According to MS1, Ni2CuSn (P4/mmm) has a N(E) within ~0.2 eV of EF of 0.468 states/eV per atom, a Fermi-surface average of vF of 5.241 10⁵ m/s and a ΔE (vs. Fm-3m phase) of 10.36 meV/atom.
At the PBEsol level, CeSF (P63/mmc) (remark: doubtful) shows a N(E) within ~0.2 eV of EF of 2.878 states/eV per atom.
At the HSE06 level, anti-CdI2-type Ti2O (P-3m1, trigonal) shows a N(E) within ~0.2 eV of EF of 0.227 states/eV per atom and a Fermi-surface average of vF of 6.009 10⁵ m/s.
At the BEEF-vdW level, MnFe2Ge3 (Cmmm, orthorhombic) shows a N(E) within ~0.2 eV of EF of 0.668 states/eV per atom, a spin polarization near EF of -42.25 % and a largest atomic spin magnetic moment of 2.036 Bohr magnetons.
At the HSE06 level, UCu2Si2 (P4/nmm) (+3% biaxial strain in the (100) plane) shows a N(E) within ~0.2 eV of EF of 0.218 states/eV per atom, a spin polarization near EF of 15.42 % and a largest atomic spin magnetic moment of 2.032 Bohr magnetons. When unstrained UCu2Si2 (I4/mmm) is measured, the ordered moment is 2 μB (for U, neutron powder diffraction).
According to TASK, Co4Al3Ge (Pmmm, orthorhombic) (uniaxially strained by -3% along [001]) has a N(E) within ~0.2 eV of EF of 0.382 states/eV per atom, a spin polarization near EF of 59.25 % and a largest atomic spin magnetic moment of 0.507 Bohr magnetons.
At the PBEsol level, Ba2MgAgAl4 (C2/m, monoclinic) (uniaxially strained by -1.6% along [010]) shows a N(E) within ~0.2 eV of EF of 0.684 states/eV per atom, an energy difference ΔE with respect to the unstrained lattice of 1.293 meV/atom and a uniaxial normal stress (compression negative) of -0.955 GPa.
According to PBEsol, W2PtAl3 (R-3m) has a N(E) within ~0.2 eV of EF of 0.508 states/eV per atom.
According to LDA, MgRh4CoGa2 (P4/mmm) (+3.6% shear strain between [001] and [110]) has a N(E) within ~0.2 eV of EF of 0.807 states/eV per atom, a spin polarization near EF of -53.89 %, a largest atomic spin magnetic moment of 1.923 Bohr magnetons, an energy difference ΔE with respect to the unstrained lattice of 6.390 meV/atom and a shearing stress (τ) of 4.373 GPa.
According to vdW-DF-cx, Ba2IrRhBi2F2 (P-4m2) has a N(E) within ~0.2 eV of EF of 0.566 states/eV per atom.
At the rev-vdW-DF2 level, BiS (C2/m) shows a N(E) within ~0.2 eV of EF of 0.199 states/eV per atom and a Fermi-surface average of vF of 4.566 10⁵ m/s.
At the BEEF-vdW level, PbGa2 (I4/mmm, tetragonal) shows a N(E) within ~0.2 eV of EF of 0.503 states/eV per atom.
According to TASK, NaNi2In2 (C2/m, monoclinic) (in the SrNi2In2 lattice) has a N(E) within ~0.2 eV of EF of 0.520 states/eV per atom.
At the r2SCAN level, UNi4Sn (F-43m, cubic) shows a N(E) within ~0.2 eV of EF of 1.042 states/eV per atom, a spin polarization near EF of 51.67 % and a largest atomic spin magnetic moment of 1.447 Bohr magnetons.
At the HSE12 level, W2TiS2Se4 (P3m1, trigonal) (uniaxially strained by -3.6% along [11-20]) shows a N(E) within ~0.2 eV of EF of 0.066 states/eV per atom.
At the HSEsol level, ordered CoGa0.75Al0.25 (R-3m, rhombohedral) shows a N(E) within ~0.2 eV of EF of 0.245 states/eV per atom.
At the revTPSS level, ZrAgGa (P63/mmc, hexagonal) shows a N(E) within ~0.2 eV of EF of 0.794 states/eV per atom.
According to r2SCAN+SOC, Cu7Cd (Fm-3m, cubic) has a N(E) within ~0.2 eV of EF of 0.299 states/eV per atom.
According to PBEsol, NbTi6Mo (P4/mmm, tetragonal) has a N(E) within ~0.2 eV of EF of 1.990 states/eV per atom.
According to BEEF-vdW, Cr8Al (I4/mmm, tetragonal) (uniaxially strained by +1% along [001]) has a N(E) within ~0.2 eV of EF of 0.762 states/eV per atom.
According to LDA, V6AlSn (Pm-3, cubic) has a N(E) within ~0.2 eV of EF of 1.670 states/eV per atom and a largest atomic spin magnetic moment of 0.000 Bohr magnetons.
According to PBEsol, CoNi3GeSi3 (R3, rhombohedral) ((0001) in-plane biaxial strain of -3%) has a N(E) within ~0.2 eV of EF of 0.395 states/eV per atom, an energy difference ΔE with respect to the unstrained lattice of 21.22 meV/atom and an average of the two in-plane principal stresses (tension taken as positive) of -10.29 GPa.
According to WC, CdAl2B6 (P6/mmm, hexagonal) has a N(E) within ~0.2 eV of EF of 0.104 states/eV per atom.
At the optB86b-vdW level, Ca2Zn4AlSn3 (C222, orthorhombic) (remark: doubtful) shows a N(E) within ~0.2 eV of EF of 0.240 states/eV per atom.
According to PBEsol, TiZrCoSi2 (C2/m) has a N(E) within ~0.2 eV of EF of 0.718 states/eV per atom.
At the rev-vdW-DF2 level, TaNbIr (Fmmm, orthorhombic) shows a N(E) within ~0.2 eV of EF of 0.858 states/eV per atom.
At the PBEsol level, Zr3AlC (Pm-3m, cubic) ((001) in-plane biaxial strain of -0.5%) shows a N(E) within ~0.2 eV of EF of 0.436 states/eV per atom, an energy difference ΔE with respect to the unstrained lattice of 1.142 meV/atom and an average of the two in-plane principal stresses (tension taken as positive) of -1.715 GPa.
At the PBEsol level, Pt2Ni3Pb4 (P3m1) (-2.25% biaxial strain in the (0001) plane) shows a N(E) within ~0.2 eV of EF of 0.524 states/eV per atom, an energy difference ΔE with respect to the unstrained lattice of 13.21 meV/atom and an average of the two in-plane principal stresses (tension taken as positive) of -5.095 GPa.
According to TASK, NaGaBi (C2/m, monoclinic) has a N(E) within ~0.2 eV of EF of 0.026 states/eV per atom.
At the LDA level, MoS2 (R-3m, rhombohedral) shows a N(E) within ~0.2 eV of EF of 0.481 states/eV per atom and a Fermi-surface average of vF of 3.301 10⁵ m/s.
According to r2SCAN+rVV10, CoPd4In (Cmmm, orthorhombic) has a N(E) within ~0.2 eV of EF of 0.391 states/eV per atom, a spin polarization near EF of -17.77 % and a largest atomic spin magnetic moment of 2.198 Bohr magnetons.
At the AM05 level, Ti2Ag (I4/mmm) shows a N(E) within ~0.2 eV of EF of 0.706 states/eV per atom and a Fermi-surface average of vF of 3.300 10⁵ m/s.